DFT results

NdOCl in P4/nmm | DFT-PBE | volume 19.0 Å³ per atom; vs expt.: volume 18.25 Å³/atom (diffraction)
tetragonal Fe₈C in I4/mmm | DFT-r2SCAN | largest site-resolved magnetic moment 3.02 Bohr magnetons | magnetisation μ_0M 2.34 T | absolute value of the spin polarization at E_F 17 % | FM stabilisation energy against the most favourable competing order 238.9 meV per magnetic atom
monoclinic AuCu₂KF₈ in C2/m | DFT-r2SCAN | E_f -1.85 eV/atom
CoIrBe2 in Fm-3m | DFT-r2SCAN | theoretical energy band gap 0.00 eV
cubic Cr₄FeLiO₈ in F-43m | r2SCAN+U | mass density 4.65 g/cc | energy relative to the most stable decomposition products -17 meV atom⁻¹
trigonal ZnMg₃O₃F₂ in P3m1 | r2SCAN+rVV10 | volume 10.1 Å³ per atom
orthorhombic cobalt oxyhydroxide (CoO₂H) in Pnnm | DFT-HSE06 | theoretical energy band gap 3.40 eV
monoclinic IrSnSe in P2₁/c | DFT-PBE | volume 20.8 Å³ per atom
monoclinic barium perchlorate (Ba(ClO₄)₂) in C2/m | DFT-r2SCAN | E_f -0.74 eV/atom; vs expt.: Ba(ClO4)2 (hexagonal): formation enthalpy -0.743 eV/atom
monoclinic lithium dititanate (Li₂Ti₂O₅) in P2/m | DFT-r2SCAN | mass density 3.58 g/cc | energy relative to the most stable decomposition products 38 meV atom⁻¹ | atomization energy per atom 5.95 eV/atom; vs expt.: Li2Ti2O5 (cubic): density 3.5 g/cm³
Ni2AsO6 in P312 | DFT-r2SCAN | mass density 5.76 g/cc | energy relative to the most stable decomposition products 70 meV atom⁻¹ | atomization energy per atom 4.29 eV/atom | Fermi-level density of states 0.35 per eV per atom
monoclinic LiNaB₂O₄ in P2₁ | DFT-r2SCAN | volume 10.5 Å³ per atom
cubic Mg₂Sr in Fd-3m | DFT-r2SCAN | theoretical energy band gap 0.00 eV
Mg2Ga5 in I4/mmm | DFT-PBE | theoretical energy band gap 0.00 eV
cubic francium fluoride (FrF) in Pm-3m | r2SCAN+U | magnetic moment 0.00 Bohr magnetons per atom
cubic calcium hexafluorosilicate (CaSiF₆) in Fm-3m | DFT-r2SCAN | volume 15.2 Å³ per atom